Computed values

HSE06 run on scheelite-type SrMoO4 (I41/a) finished: theoretical E_g (direct) = 5.23 eV
HSE06 run on Ba2Si5N8 (Pmn21) finished: theoretical E_g (direct) = 4.16 eV, theoretical E_g (with SOC) = 4.16 eV, density ρ = 4.65 g cm⁻³, energy above the lowest-energy combination of other phases = -18 meV atom⁻¹ [expt.: optical gap 4.0 eV (approximate, reflection spectra), optical gap 3.98 eV (approximate)]
HSE06 run on ScSbS3 (Pnma) finished: theoretical E_g (direct) = 2.19 eV
HSE06 run on Li2PbGeS4 (I-42m) finished: theoretical E_g (direct) = 3.09 eV, theoretical E_g (with SOC) = 2.14 eV [expt.: band gap 2.41 eV (tetragonal)]
HSE06 run on BiZnVO5 (P21/c) finished: theoretical E_g (direct) = 4.38 eV, density ρ = 5.91 g cm⁻³, energy above the lowest-energy combination of other phases = 9 meV atom⁻¹
HSE06 run on Tl2Hf(BO3)2 (R-3m) finished: theoretical E_g (direct) = 4.82 eV, theoretical E_g (with SOC) = 4.52 eV
HSE06 run on ordered GeSe0.75S0.25 (Pmn21) finished: theoretical E_g (direct) = 1.19 eV, theoretical E_g (with SOC) = 1.13 eV [expt.: GeSe0.75S0.25 (alloy, Pnma): band gap 1.27 eV (nanostructure, diffuse reflectance)]
HSE06 run on Gd3YO6 (Ia-3) finished: theoretical E_g (direct) = 5.35 eV
HSE06 run on GdBiTe3 (R-3m) finished: theoretical E_g (direct) = 1.38 eV
HSE06 run on BaSiTeO6 (P312) finished: theoretical E_g (direct) = 5.50 eV
HSE06 run on calcite-type InBO3 (R-3c) finished: theoretical E_g (direct) = 5.28 eV
HSE06 run on Mg3Ga2S6 (R3) finished: theoretical E_g (direct) = 3.21 eV
HSE06 run on Ca4N2HBr (R-3m) finished: theoretical E_g (direct) = 3.25 eV, theoretical E_g (with SOC) = 3.25 eV
r²SCAN run on La3AlSe6 (Cmc21) finished: theoretical E_g (direct) = 2.21 eV
HSE06 run on LiTaSiO5 (P21/c) finished: theoretical E_g (direct) = 5.53 eV
HSE06 run on ordered Cd0.5Zn0.5SnAs2 (I-4) finished: theoretical E_g (direct) = 0.45 eV, theoretical E_g (with SOC) = 0.32 eV
HSE06 run on ordered In0.5GaAl0.5O3 (C2/c) finished: theoretical E_g (direct) = 3.92 eV, theoretical E_g (with SOC) = 3.88 eV, density ρ = 5.69 g cm⁻³, energy above the lowest-energy combination of other phases = 39 meV atom⁻¹
HSE06 run on BaSr2(PO4)2 (R3m) finished: theoretical E_g (direct) = 7.43 eV, theoretical E_g (with SOC) = 7.26 eV, density ρ = 4.70 g cm⁻³, energy above the lowest-energy combination of other phases = 13 meV atom⁻¹
HSE06 run on monoclinic Ho2O3 (remark: 4f levels left out) finished: theoretical E_g (direct) = 5.84 eV, theoretical E_g (with SOC) = 5.61 eV [expt.: Ho2O3 (Ia-3): band gap 5.3 eV, band gap 5.42 eV]
HSE06 run on Li4Ge5O12 (P-1) finished: theoretical E_g (direct) = 5.11 eV, theoretical E_g (with SOC) = 5.08 eV
HSE06 run on Cu2CdGeSe3S (Cm) finished: theoretical E_g (direct) = 1.02 eV, theoretical E_g (with SOC) = 0.97 eV
r²SCAN run on KGaTe2 (I-42d) finished: theoretical E_g (direct) = 1.82 eV
HSE06 run on Sc2MoO6 (P42/mnm) finished: theoretical E_g (direct) = 3.08 eV
r²SCAN run on ordered CaZr0.5Ti0.5O3 (P21/m) finished: theoretical E_g (direct) = 3.34 eV
r2SCANh run on ZnAlPS (R3m) finished: theoretical E_g (direct) = 3.19 eV, density ρ = 3.22 g cm⁻³, energy above the lowest-energy combination of other phases = -7 meV atom⁻¹
HSE06 run on Pb2O3 (P21/c) finished: theoretical E_g (direct) = 2.17 eV
HSE06 run on AgScO2 (P63/mmc) finished: theoretical E_g (direct) = 4.22 eV, theoretical E_g (with SOC) = 3.55 eV [expt.: AgScO2 (R-3m): optical gap 3.8 eV (powder, diffuse reflectance)]
HSE06 run on PbW2O8 (P2/c) finished: theoretical E_g (direct) = 3.10 eV, theoretical E_g (with SOC) = 3.01 eV, density ρ = 8.16 g cm⁻³, energy above the lowest-energy combination of other phases = 125 meV atom⁻¹
HSE06 run on PbS3 (P21/m) finished: theoretical E_g (direct) = 0.69 eV, theoretical E_g (with SOC) = 0.60 eV
HSE06 run on Sr3Ga3SbSi2O14 (P321) finished: theoretical E_g (direct) = 5.62 eV
HSE06 run on TaVO4 (I41md) finished: theoretical E_g (direct) = 2.79 eV, theoretical E_g (with SOC) = 2.75 eV
r²SCAN run on BaGaAlS4 (P4/nbm) finished: theoretical E_g (direct) = 3.51 eV